Simulation summary

B2 IrAl (Pm-3m)
functional: GGA-PBEsol
remark: doubtful
density of states within about 0.4 eV of the Fermi level: 0.267 states/eV per atom

antifluorite K₂S
functional: PET-OMAD-S (machine-learned potential)
bulk modulus: 19 GPa

rock-salt TiC, -0.8% biaxial strain in the (110) plane
functional: GFN1-xTB (tight binding)
remark: without LO-TO splitting
top optical phonon: 407 cm-1

In₂AlP₃ (P3m1, no. 156)
functional: GGA-PBEsol
elastic constant C33: 138.0 GPa
elastic constant C44: 31.40 GPa
Poisson's ratio (Hill average): 0.288
Vickers hardness (empirical estimate): 5.408 GPa
longitudinal speed of sound in a polycrystal: 5.422 km/s
transverse speed of sound in a polycrystal: 2.960 km/s

wurtzite GaN (P6₃mc, no. 186), at 4 GPa
functional: GGA-PBEsol
change in volume: -2.003 %

TiTaAl₂ (P4/mmm, no. 123)
functional: MACE-MPA-0 (machine-learned potential)
lowest optical phonon at the zone centre (negative if imaginary): 111.8 cm⁻¹

tetragonal YC₂
functional: MACE-MPA-0 (machine-learned potential)
volume: 14.0 Å³/atom
observed: volume = 13.95 Å³/atom (diffraction)

defect chalcopyrite HgGa2Se4 (I-4)
functional: GGA-PBEsol
remark: without LO-TO splitting
top optical phonon: 254 cm-1

wurtzite ZnO (P63mc), -1.5% biaxial strain in the (0001) plane
functional: GGA-PBEsol
hole mass (harmonic mean over directions): 0.409 m_e
shear modulus (Hill average): 38.11 GPa
Young's modulus (Hill average): 105.7 GPa
elastic constant C11: 204.8 GPa
elastic constant C12: 132.3 GPa
observed: unstrained ZnO (P63mc): C12 = 121.1 GPa (single crystal, 300 K); unstrained ZnO (hexagonal, P63mc): Young's modulus = 122 GPa (293 K, polycrystal average from single-crystal data); unstrained ZnO (wurtzite, P63mc): hole mass = 0.59 m_e; unstrained ZnO (zincite, P63mc): shear modulus = 44.2 GPa (polycrystal, 298 K, 99% dense, ultrasonic interferometry), C11 = 209.7 GPa (single crystal, 298 K)

ordered AlSb₀.₂₅As₀.₇₅ (I-42m, no. 121)
functional: PET-OMAD-S (machine-learned potential)
volume: 24.3 Å³/atom

ordered W₀.₅Mo₀.₅N (P-6m2, no. 187)
functional: r²SCAN
density of states within about 0.2 eV of the Fermi level: 0.420 states/eV per atom

antiperovskite Ca₃NSb, -1% biaxial strain in the (111) plane
functional: GGA-PBE
hole mass (harmonic mean over directions): 0.145 m_e